BaSrZr2O6 in Amm2 was studied in PBE0@PBE, where its computed band gap equals 5.78 eV. D023 Al3Zr in No. 139 was studied in TPSS, where its computed band gap equals 0.00 eV. In the lab, Al3Zr (I4/mmm) shows a band gap of 0 eV (tetragonal, a metal, no gap). AlN3Sc2 in No. 71 ((001) in-plane biaxial strain of +3%) was studied in DFT-r2SCAN, where its computed band gap equals 0.89 eV. Within WC, a sheet of TiSe2 (on the lattice of TaSe2) is found to have a computed band gap of 0.00 eV. Within rSCAN, LaNbO4 in P-4m2 is found to have a computed band gap of 1.73 eV. In the lab, LaNbO4 (monoclinic fergusonite, C2/c) shows a band gap of 4.35 eV (powder, UV-vis diffuse reflectance). Within HSE06@PBE, AlCs2GaS4 in No. 5 ((001) in-plane biaxial strain of +1.2%) is found to have a computed band gap of 4.26 eV. Within DFT-PBE, Rh2O3(II)-type In2O3 ((100) in-plane biaxial strain of -1%) is found to have a computed band gap of 0.80 eV. In experiments on unstrained In2O3 (bixbyite), the band gap is 2.9 eV (direct, dipole-forbidden). α-Al2O3 was studied in HSE06+D3(BJ), where its computed band gap equals 7.99 eV. Measurements on it find a band gap of 8.8 eV. Within HSE06@PBE, lisitsynite (BKO6Si2) (uniaxial strain ∥ [001]: +3%) is found to have a computed band gap of 7.29 eV. defect stannite Ga2Se4Zn was studied in DFT-PBE, where its computed band gap equals 1.00 eV. As measured, it has a band gap of 2.44 eV (defective stannite, single crystal, 0 K, temperature-dependent optical absorption). Within DFT-PBEsol, a freestanding sheet of HfPtSe3Te (both in-plane lattice constants changed by -0.8%) is found to have a computed band gap of 0.00 eV. Within HSE06@PBE, Ge2Si in No. 74 (+1.5% shear, axes [001] and [100]) is found to have a computed band gap of 0.93 eV. Within DFT-HSE06, MgO6Si2Zn in No. 146 (uniaxial strain ∥ [11-20]: -3.6%) is found to have a computed band gap of 6.74 eV. Within revTPSS, In2SbBi in P4mm (+1.2% biaxial strain in the (110) plane) is found to have a computed band gap of 0.00 eV. Within DFT-PBE, Ru5Si3 in No. 193 (constrained to the Fe5Si3 lattice) is found to have a computed band gap of 0.00 eV. Within PBE0, monoclinic O2Zr is found to have a computed band gap of 6.01 eV. As measured, O2Zr (P21/c) has a band gap of 5.5 eV.